First-principles data

Formula & Space group & System & Functional & Electron affinity [eV] & measured \\
\hline
NaGaAs & C2/m & (001) surface, 21.3 Å film & HSE06 hybrid DFT & 2.23 & - \\
BiAs₃Se₆ & P2₁/m, #11 & (010) slab, 7.7 Å thick film & HSE06 hybrid DFT & 4.49 & - \\
MnLi₂TeO₆ & C2, #5 & (100) slab, 9.5 Å thick film & r2SCAN meta-GGA & 5.60 & - \\
Ga₂In₂AsSb₃ & P3m1, #156 & (11-20) slab, 4.4 Å thick film & DFT (PBEsol) & 3.75 & - \\
Ga₄InP₄Sb & Imm2, #44 & (100) slab, 6.0 Å thick film & HSE06 hybrid DFT & 4.56 & - \\
Ba2AgAuAs2 & P-6m2 & (11-20) surface, 9.1 Å film & HSE06 hybrid DFT & 2.69 & - \\
SnPb₄Se₂Te₃ & C2/m, #12 & (010) slab, 4.4 Å thick film & HSE06 hybrid DFT & 3.33 & - \\
FeAsSe & P21/c & (010) surface, 5.8 Å film & DFT (PBEsol) & 4.65 & - \\
Sn₅S₈Se₂ & C2/m, #12 & nanosheet, number of layers: 2 & HSE12+SOC & 4.92 & - \\
rhombohedral NaN₃ & - & (10-10) slab, 5.3 Å thick film & DFT (PBEsol) & 2.23 & - \\
TlCs₂Cl₅ & I4mm, #107 & (100) slab, 7.7 Å thick film & DFT-LDA & 4.51 & - \\
MgI₂ & R-3m, #166 & nanosheet, layer number N = 1 & HISS & 2.36 & - \\
Cr₂MnAg₂S₆ & C2/m, #12 & (010) slab, 10.2 Å thick film & WC & 4.69 & - \\
ZnAg₂F₅ & Cmcm, #63 & (110) slab, 8.0 Å thick film & DFT-LDA & 6.87 & - \\
Zr₂N₂O & C2/m, #12 & (100) slab, 9.5 Å thick film & DFT (PBEsol) & 2.91 & - \\
B1 KBr & - & (001) slab, 19.7 Å thick film & r2SCAN meta-GGA & 1.18 & KBr (Fm-3m): electron affinity 0.9 eV (published photoelectric threshold minus luminescence-excitation gap) \\